Al4As3Sb (Pmm2), -0.5% biaxial strain in the (001) plane by DD-r²SCANH => calculated minimum direct energy gap 1.645 eV
Ga5Al3Sb4As4 (Amm2), +3% uniaxial strain along [100] by DFT (PBEsol) (remark: doubtful: the gap is so narrow that the bands may be crossed or inverted) => calculated minimum direct energy gap 0.076 eV
Sc2InGaN4 (P3m1), +0.8% uniaxial strain along [0001] by rSCAN => calculated minimum direct energy gap 1.719 eV
In5N4Sb (I-4) by hybrid DFT (HSE06) => calculated minimum direct energy gap 0.174 eV
Mg2AsN3 (Cmc2_1), lattice fixed to that of Mg2SbN3 by GW (G₀W₀@r²SCAN) => calculated minimum direct energy gap 3.861 eV
Cd2PbS3 (Imm2), under uniaxial strain of +3% in the [001] direction by MGGAC => calculated minimum direct energy gap 2.244 eV
AgPb2Br5 (C2/c), at 1 GPa by TASK => calculated minimum direct energy gap 3.045 eV
BiYLu2O6 (R3), lattice fixed to that of Lu2BiSbO6 by DSH => calculated minimum direct energy gap 5.607 eV
fluorite calcium difluoride, -2.25% uniaxial deformation along [111], cell otherwise fixed by hybrid DFT (HSE06) => calculated minimum direct energy gap 9.812 eV [observed: unstrained CaF2 (Fm-3m): smallest direct gap 12.1 eV (far-UV reflectance)]
Zn7CdSe2Te6 (Pmm2) by HSEsol => calculated minimum direct energy gap 1.773 eV
AlGaB2P4 (Pm), under biaxial strain of -0.8% in the (100) plane by PBE0 => calculated minimum direct energy gap 1.880 eV, E_strain 1.826 meV atom⁻¹, mean in-plane stress σ_∥ (positive = tensile) -2.339 GPa
GaScN2 (P-3m1), lattice fixed to that of ScAlN2 by SCAN => calculated minimum direct energy gap 1.274 eV
BaSrAs2 (P-6m2) by DFT (PBEsol) (remark: doubtful: the gap is so narrow that the bands may be crossed or inverted) => calculated minimum direct energy gap 0.732 eV
MgZrN2 (R-3m) by hybrid DFT (HSE06) => calculated minimum direct energy gap 3.143 eV
fluorite thorium(IV) oxide, at 3 GPa by hybrid DFT (HSE06) => calculated minimum direct energy gap 6.280 eV [observed: ThO2 (fluorite (cubic), Fm-3m) at ambient pressure: band gap 5.4 eV (single crystal, spectroscopic ellipsometry)]
ScGe2NbO8 (I-4) by CAM-B3LYP => calculated minimum direct energy gap 7.892 eV, G_Hill 95.94 GPa, aggregate Young's modulus Y (VRH) 252.5 GPa, c11 460.9 GPa, c12 184.4 GPa, c13 134.7 GPa
AsScSeTe2 (R-3m) by hybrid DFT (HSE06) => calculated minimum direct energy gap 0.689 eV
Al4PAs2Sb (R3m) by revTPSS => calculated minimum direct energy gap 0.895 eV
Zn3MgSe4 (Pm), lattice fixed to that of MgZn3S4 by hybrid DFT (HSE06) => calculated minimum direct energy gap 3.247 eV
ZrAg2KCsS4 (P2), under biaxial strain of +2.4% in the (010) plane, other dimensions fixed by hybrid DFT (HSE06) => calculated minimum direct energy gap 3.439 eV
GaOsNbCa (F-43m) by CAM-B3LYP => calculated minimum direct energy gap 3.864 eV
GaAlSb2O8 (P2), under biaxial strain of +0.5% in the (001) plane by hybrid DFT (HSE06) => calculated minimum direct energy gap 3.670 eV
MgAg2SiS4 (I-42m) by DD-r²SCANH => calculated minimum direct energy gap 3.150 eV
ZnAgCuSiSe4 (I-4) by optB88-vdW => calculated minimum direct energy gap 0.287 eV
AgNa4Cl5 (R-3m) by optPBE-vdW => calculated minimum direct energy gap 3.067 eV
Sr2LiNSe (P4/mmm) by MN12-SX => calculated minimum direct energy gap 1.223 eV
PtSnS2Se2 (C2/m) by PBE0 => calculated minimum direct energy gap 2.335 eV
InYAgNaI6 (R3), under biaxial strain of -1% in the (0001) plane by hybrid DFT (HSE06) => calculated minimum direct energy gap 3.351 eV, E_strain 0.553 meV atom⁻¹, mean in-plane stress σ_∥ (positive = tensile) -0.220 GPa
CrVO4-type indium orthovanadate, under uniaxial strain of -0.8% in the [100] direction by DFT (r2SCAN) => calculated minimum direct energy gap 3.616 eV
trilead tetraoxide (Pb3O4) (Pbam), +4.5% uniaxial deformation along [010], cell otherwise fixed by r²SCAN+rVV10 => calculated minimum direct energy gap 1.828 eV
MgInAlTe4 (I-4), +2% uniaxial strain along [100] by hybrid DFT (HSE06) => calculated minimum direct energy gap 2.383 eV
Zn3Cd2S4Se (I-4m2) by hybrid DFT (HSE06) => calculated minimum direct energy gap 2.285 eV, directional harmonic mean hole mass ⟨1/m_h*⟩⁻¹ 0.434 m0